Calculated properties

When W2Mo2S3Te5 (Pm) (+0.75% uniaxial strain along [100]) is calculated with HSE06@PBE, the calculated Eg is 1.10 eV. We ran RPBE on YGaO3 (R-3) (R-3 order with 43% unlike pairs) (remark: doubtful) and found that its directionally averaged hole effective mass (harmonic mean) is 3.572 m0. We ran DFT (PBEsol) on RuCo3Si8 (R-3m) (at 6 GPa) and found that its average DOS within approximately ±0.4 eV of the Fermi level is 0.336 states/eV per atom. When SnGe3Si2N8 (Pm) ([100] axis strained uniaxially by +0.8%) is calculated with DFT (PBEsol), the maximum first-shell bond length around silicon is 1.806 angstrom and the average Poisson strain is -0.317 %. We ran WC on Ni4Sn3Si (Pm) (biaxially strained by +3% in the (010) plane, cell otherwise fixed) and found that its average DOS within approximately ±0.2 eV of the Fermi level is 0.357 states/eV per atom. When Al5As4Sb (I-4m2) (biaxially strained by +1% in the (001) plane, cell otherwise fixed) is calculated with PBE+D3(BJ), the E_strained − E_unstrained is 2.254 meV atom⁻¹ and the mean in-plane stress (negative in compression) is 1.471 GPa. When Sr3V2O5F2 (I4/mmm) is calculated with PBE+U, the volume is 14.1 Å3/atom. We ran PET-OMAD-S (machine-learned potential) on cubic TiO2 (Fm-3m) and found that its volume is 9.1 Å3/atom. As measured, TiO2 (P42/mnm) has a volume of 10.39 Å³/atom (300 K, diffraction).